First-principles data

| Compound | Symmetry | Case | Method | Remark | Result | experiment |
|---|---|---|---|---|---|---|
| LaYSn2 | Amm2 | - | optPBE-vdW | - | volume 30.3 Å^3/atom | - |
| HgLiBr3 | C2/m, monoclinic | - | r2SCAN+D3(BJ) | - | a-axis lattice constant 13.40 angstrom; b 3.966 angstrom; unit-cell edge length c 10.88 angstrom; density ρ 5.139 g/cc; mean nearest-neighbor separation 2.599 angstrom; conventional unit-cell parameter β 91.77 degrees | - |
| Cr4N | Cmmm | - | HISS | doubtful: it relaxed to a cell whose proportions differ from the given one's by over 8% | theoretical energy gap 0.00 eV | - |
| GeTi3C3Sn | Amm2, orthorhombic | - | DFT (r2SCAN) | - | volume 16.2 Å^3/atom | - |
| Al2GaB2Sb5 | R3m, rhombohedral | uniaxial strain ∥ [0001]: -1.5% | DFT (PBEsol) | - | theoretical energy gap 0.00 eV | - |
| BiTlS2 | R3m, rhombohedral | - | vdW-DF2 | - | volume 30.6 Å^3/atom | BiTlS2 (R-3m): volume 26.59 Å³/atom (295 K, diffraction) |
| Cs3Bi3Te2SSe3 | Cm | - | rMS-RPBEl | doubtful | hole effective mass mh* harmonically averaged over directions 0.870 mₑ | - |
| Au2HPS4 | P1, triclinic | under biaxial strain of +2% in the (001) plane | SOGGA11-X | - | theoretical Eg (direct) 5.046 eV | - |
| SnAlPt | F-43m, cubic | - | DFT (PBEsol) | - | stiffness matrix element C44 38.66 GPa; Poisson's ratio (Voigt–Reuss–Hill average) 0.369; longitudinal wave velocity of the polycrystalline aggregate 4.232 km s⁻¹; transverse elastic wave velocity in the polycrystal 1.926 km s⁻¹; θD from the mean sound velocity 240.4 K | - |
| Sc2CrMn2Fe | C2/m | - | PBEsol+DMFT | - | maximum PM-phase persistent d-shell moment 2.067 μ_B; maximum short-time (τ = 0) d-shell moment 2.831 μ_B | - |
| PtNi | R-3m, rhombohedral | ε_biax = +2.25% in the (10-10) plane, all other strains zero | DFT (r2SCAN) | - | magnetic moment per atom 0.58 μB per atom | unstrained Ni0.5Pt0.5 (alloy, Fm-3m): saturation moment per atom 0.22 μB (average moment per atom) |
| PtRhY | Imma, orthorhombic | - | r2SCAN+SOC | - | volume 18.1 Å^3/atom | - |
| GaAlIn4N6 | Pm, monoclinic | - | hybrid DFT (HSE06) | - | volume 13.8 Å^3/atom | - |
| CdSr2O3 | Immm, orthorhombic | - | DFT (PBEsol) | - | bulk modulus 104 GPa | - |
| Ge2SnS2Se | P3m1, trigonal | - | PET-OMat-S (machine-learned potential) | - | formation energy from the elements -0.28 eV per atom | - |
| VCoGe | P63/mmc | -2.4% biaxial strain in the (0001) plane | DFT (LDA) | doubtful: the average over energy may be far from the value at the Fermi level itself, and can even change the other way | DOS near EF (about ±0.2 eV) 1.003 states/eV per atom | - |
| IrLa | R-3m, rhombohedral | with the lattice vectors of LaCo | hybrid DFT (HSE06) | without LO-TO splitting | ω_max(Γ) 160 cm^-1 | - |
| La3Ag2LiO6 | C2/m, monoclinic | - | optB88-vdW | - | theoretical Eg (direct) 3.158 eV | - |
| chalcopyrite AgGaS2 | I-42d | - | PBEsol+SOC | - | formation energy from the elements -0.53 eV per atom | formation enthalpy -302.8 kJ/mol, or -0.7846 eV/atom (298 K, EMF) |
| BiScAs2Se4Te2 | Cm, monoclinic | - | PET-OMAD-S+D3(BJ) (machine-learned potential) | - | VRH shear modulus G 25.69 GPa; polycrystalline Young's modulus (Hill) 65.39 GPa; ω_max(Γ) of the simulation cell 266.0 cm^-1; energy relative to the composition-weighted average of ScAs3Se4Te2 and ScBi3Se4Te2 in their Cm forms -0.234 meV atom⁻¹; Poisson's ratio (Voigt–Reuss–Hill average) 0.272 | - |
| MgGePAs | I212121, orthorhombic | - | PET-MAD-S 1.6 (machine-learned potential) | - | bulk modulus 61 GPa | - |
| Zr3CoZn2 | P4/mmm | - | hybrid DFT (HSE06) | not the ground state; doubtful | formation energy from the elements -0.16 eV per atom | - |
| Fe6SnGe | P4/mmm | - | DFT (PBEsol) | - | DOS near EF (about ±0.2 eV) 0.835 states/eV per atom; spin polarisation near the Fermi level -65.59 %; VRH shear modulus G 66.13 GPa; polycrystalline Young's modulus (Hill) 178.2 GPa; stiffness matrix element C11 244.9 GPa; stiffness matrix element C12 161.6 GPa | - |
| ordered ZnS0.5Se0.5 | R3m, rhombohedral | - | DFT (PBEsol) | - | lowest zone-center optical phonon frequency (negative if imaginary) 60.68 cm^-1; lattice thermal conductivity (κxx + κyy + κzz)/3 at room temperature 17.49 W m-1 K-1; phonon thermal conductivity perpendicular to the c-axis at room temperature 17.55 W m-1 K-1; phonon thermal conductivity along the c-axis at room temperature 17.36 W m-1 K-1; directionally averaged lattice thermal conductivity at room temperature without isotope scattering 18.30 W m-1 K-1 | - |